Calculated properties

crystal & space group & system & theory & remark & result & expt. \\
\hline
Fe3As2O8 & No. 2 & +1% isotropic strain within the (001) plane & HSE06 & - & calculated electronic band gap 2.33 eV & - \\
CCl3F3Ge & C2/m & - & rVV10 & - & calculated direct band gap 4.103 eV & - \\
Cs2LiMnCl6 & Fm-3m & - & LDA & - & density of electronic states g(E) within roughly 0.2 eV on either side of the Fermi level 0.336 states/eV per atom; spin polarization near EF 100 %; highest spin magnetic moment among all atomic sites 3.585 μB & - \\
Hf4AgIn3 & No. 139 & - & PET-OMat-S (machine-learned potential) & - & Voigt–Reuss–Hill shear modulus 37.79 GPa; Hill-averaged Young's modulus 100.6 GPa; c11 130.9 GPa; c12 81.64 GPa; c13 85.03 GPa; c33 132.1 GPa & - \\
Mn2Cu9Sb & No. 123 & under 3 GPa pressure & r2SCAN & - & density of electronic states g(E) within roughly 0.4 eV on either side of the Fermi level 0.340 states/eV per atom; spin polarization near EF -27.43 %; highest spin magnetic moment among all atomic sites 3.948 μB & - \\
CsNa2TaSe4 & No. 121 & - & DD-PBE0 & - & calculated electronic band gap 3.47 eV & - \\
Sr4TaVN2O6 & No. 38 & - & HSE06 & - & ρ 5.936 g/cm3; average nearest-neighbor distance 2.062 angstrom; cell parameter a 5.584 angstrom; lattice parameter b 12.47 angstrom; c-axis lattice parameter 5.674 angstrom; V-site bond length averaged over the 6 nearest neighbours 1.973 angstrom & - \\
CdHg2Zn2Se5 & No. 160 & - & MACE-MPA-0+D3(BJ) (machine-learned potential) & - & V/N 26.6 Å³/atom & - \\
ScTaCo & P4/nbm & on the lattice of TaNbCo & r2SCAN+rVV10 & - & density of electronic states g(E) within roughly 0.4 eV on either side of the Fermi level 1.051 states/eV per atom & - \\
Ir2AgCuAl2 & No. 99 & - & r2SCAN & - & V/N 14.1 Å³/atom & - \\
Ti2Co4AgIr & No. 123 & - & r2SCAN+rVV10 & doubtful: it includes the strain energy of another functional's geometry & formation enthalpy -0.11 eV/atom & - \\
C6H10N4O & No. 2 & under 1 GPa pressure & rVV10 & doubtful: the cell isn't fully relaxed & V/N 8.7 Å³/atom & C6H10N4O (P-1) at ambient pressure: volume = 10.34 Å³/atom (123 K, diffraction) \\